First-principles data

1. tetragonal Hf2 N4 Ta1 Ti1 [I-4m2, #119]: PET-MAD-S 1.6 (machine-learned potential) (remark: without LO-TO splitting) highest Γ-point phonon frequency 543 cm-1
2. trigonal Be1 S2 Zn1 [P3m1, #156]: WC (remark: without LO-TO splitting) highest Γ-point phonon frequency 564 cm-1
3. Al2AsSb [P-4m2]: PET-OMat-S (machine-learned potential) (remark: without LO-TO splitting) highest Γ-point phonon frequency 349 cm-1
4. cubic BaF2 [Fm-3m], at 12 GPa: DFT-PBEsol (remark: without LO-TO splitting) highest Γ-point phonon frequency 304 cm-1 [measured: BaF2 (fluorite, Fm-3m) at ambient pressure: highest zone-centre phonon = 240.9 cm⁻¹ (single crystal, 300 K, Raman spectroscopy)]
5. half-Heusler ScPtSb: DFT-PBEsol (remark: without LO-TO splitting) highest Γ-point phonon frequency 229 cm-1
6. B2 MgAg, at a pressure of 5 GPa: DFT-PBEsol (remark: without LO-TO splitting) highest Γ-point phonon frequency 233 cm-1
7. zinc-blende ZnO, (001) biaxial strain, ε = +0.75%: DFT-PBEsol (remark: without LO-TO splitting) highest Γ-point phonon frequency 385 cm-1 [measured: ZnO (P63mc): highest zone-centre phonon = 552 cm⁻¹ (the silent B1 mode, at 10 K, by inelastic neutron scattering, on a single crystal)]
8. trigonal C1 Mo1 W1 [P3m1, #156]: DFT-PBEsol (remark: without LO-TO splitting) highest Γ-point phonon frequency 636 cm-1
9. tetragonal Al3 B1 N2 P2 [P-4m2, #115]: DFT-PBEsol (remark: without LO-TO splitting) highest Γ-point phonon frequency 718 cm-1
10. tetragonal Cd1 Cl4 Tl2 [I4/mmm, #139]: vdW-DF2 (remark: without LO-TO splitting) highest Γ-point phonon frequency 233 cm-1
11. tetragonal As1 B2 Sb1 [P-4m2, #115]: DFT-PBEsol (remark: without LO-TO splitting) highest Γ-point phonon frequency 673 cm-1
12. half-Heusler LuPdSb: DFT (LDA) (remark: without LO-TO splitting) highest Γ-point phonon frequency 168 cm-1
13. half-Heusler MgPdSb [F-43m, #216]: PET-OMAD-S (machine-learned potential) (remark: without LO-TO splitting) highest Γ-point phonon frequency 224 cm-1
14. hexagonal Be [P6₃/mmc, #194], at a pressure of 1.5 GPa: PET-OMAD-S (machine-learned potential) (remark: without LO-TO splitting) highest Γ-point phonon frequency 716 cm-1
15. tetragonal Al2 In1 N1 P2 [I-4m2, #119]: PET-OMAD-S (machine-learned potential) (remark: without LO-TO splitting) highest Γ-point phonon frequency 483 cm-1
16. rock-salt LaS [Fm-3m, #225], (001) biaxial strain, ε = -2.4%: PET-OMat-S (machine-learned potential) (remark: without LO-TO splitting) highest Γ-point phonon frequency 285 cm-1
17. Cd3ZnS4 [P-4m2]: PET-OMAD-S (machine-learned potential) (remark: without LO-TO splitting) highest Γ-point phonon frequency 300 cm-1
18. B2 CsBr, at a pressure of 4 GPa: PET-OMAD-S (machine-learned potential) (remark: without LO-TO splitting) highest Γ-point phonon frequency 105 cm-1 [measured: CsBr (Pm-3m) at ambient pressure: highest zone-centre phonon = 76.39 cm⁻¹ (measured phonon dispersion)]
19. trigonal Al1 Ga1 N3 Sc1 [P3m1, #156]: PET-MAD-S 1.6 (machine-learned potential) (remark: without LO-TO splitting) highest Γ-point phonon frequency 740 cm-1
20. trigonal Cd1 Hg1 S1 Se1 [P3m1, #156]: DFT-PBE (remark: without LO-TO splitting) highest Γ-point phonon frequency 240 cm-1
21. rock-salt CaSe [Fm-3m, #225], at a pressure of 6 GPa: PET-OMAD-S (machine-learned potential) (remark: without LO-TO splitting) highest Γ-point phonon frequency 220 cm-1 [measured: CaSe (Fm-3m) at ambient pressure: highest zone-centre phonon = 168 cm⁻¹ (single crystal, infrared reflection)]
22. zinc-blende ZnS [F-43m], +1.5% biaxial strain in the (001) plane: DFT-PBEsol (remark: without LO-TO splitting) highest Γ-point phonon frequency 275 cm-1 [measured: unstrained ZnS (F-43m): highest zone-centre phonon = 278 cm⁻¹ (at 16 K, by Raman scattering)]
23. cubic In1 Li2 Pt1 [F-43m, #216]: DFT-PBEsol (remark: without LO-TO splitting) highest Γ-point phonon frequency 382 cm-1
24. cubic Ta1 Ti2 W1 [Fm-3m, #225]: DFT (r2SCAN) (remark: without LO-TO splitting) highest Γ-point phonon frequency 221 cm-1
25. rhombohedral I1 Mg2 P1 [R-3m, #166]: BLYP+D3(BJ) (remark: without LO-TO splitting) highest Γ-point phonon frequency 320 cm-1
26. hexagonal Li₃P [P6₃/mmc, #194]: PET-OMat-S (machine-learned potential) (remark: without LO-TO splitting) highest Γ-point phonon frequency 479 cm-1
27. CaScGeH [P-6m2]: DFT-PBEsol (remark: without LO-TO splitting) highest Γ-point phonon frequency 1086 cm-1
28. tetragonal Ba1 Cu1 F1 S1 [P4/nmm, #129]: DFT-PBEsol (remark: without LO-TO splitting) highest Γ-point phonon frequency 298 cm-1
29. orthorhombic Mo1 N1 Si1 W1 [Pmm2, #25]: DFT-PBEsol (remark: without LO-TO splitting) highest Γ-point phonon frequency 536 cm-1
30. hexagonal-diamond Ge [P63/mmc], at 1.5 GPa: PET-OMAD-S (machine-learned potential) (remark: without LO-TO splitting) highest Γ-point phonon frequency 292 cm-1 [measured: Ge (4-layer polytype, P63/mmc) at ambient pressure: highest zone-centre phonon = 299 cm⁻¹ (powder, Raman)]
31. Ti2Pt2GeSi [P-4m2]: DFT-PBEsol (remark: without LO-TO splitting) highest Γ-point phonon frequency 340 cm-1
32. hexagonal S1 Ti1 [P-6m2, #187]: GFN1-xTB (tight binding) (remark: without LO-TO splitting) highest Γ-point phonon frequency 291 cm-1